First-principles data

formula & symmetry & case & functional & remark & result & lab value \\
\hline
Sc3AlAs4S16 & I-4 & - & GGA-PBEsol & - & CBM effective mass 0.84 m_e & - \\
Ba2GaAl & R3m & - & HISS & - & average DOS within approximately ±0.4 eV of the Fermi level 0.589 states/eV per atom & - \\
ScHf₂NiCu₂Al₃ & No. 38 & (010) surface plane, 22.3 Å thick & HSE & - & electron work function 3.49 eV & - \\
TiPd₂Zn₃ & No. 99 & (110) surface plane, 6.7 Å thick & r²SCAN & doubtful & spin polarization around the Fermi energy 10.47 % & - \\
ullmannite-type IrSbS & - & - & r²SCAN & - & volume per atom 18.7 Å³ per atom & IrSbS (Pca21): volume = 18.23 Å³/atom (diffraction) \\
SrZrGeO₅ & No. 15 & - & r²SCAN & - & lattice constant a 6.986 Å; unit-cell parameter b 9.364 Å; c 7.526 Å & - \\
CrCo₂ & No. 63 & - & HSE12s & - & theoretical bandgap energy 0.00 eV & - \\
Ga₈TaTe₇ & No. 6 & intermediate pair & HSE06+D3(BJ) & - & average DOS within approximately ±0.4 eV of the Fermi level 0.227 states/eV per atom & - \\
Rh₂NiGa₃ & No. 123 & neutral Ni monovacancy, 24 atoms per supercell, pure elements as reference & MACE-MPA-0 (machine-learned potential) & - & E_form 0.52 eV & - \\
V₂WSi₆ & No. 21 & - & r²SCAN & - & average DOS within approximately ±0.4 eV of the Fermi level 0.389 states/eV per atom & - \\
CoCu₄Al₅ & No. 12 & (100) surface plane, 20.0 Å thick & GGA-PBEsol & - & specific surface energy 1.85 J/m^2 & - \\
La₃Pd & No. 63 & neutral La monovacancy (14-fold site), cell size N_atoms = 24 & r²SCAN & - & max. displacement of host atoms 0.304 Å & - \\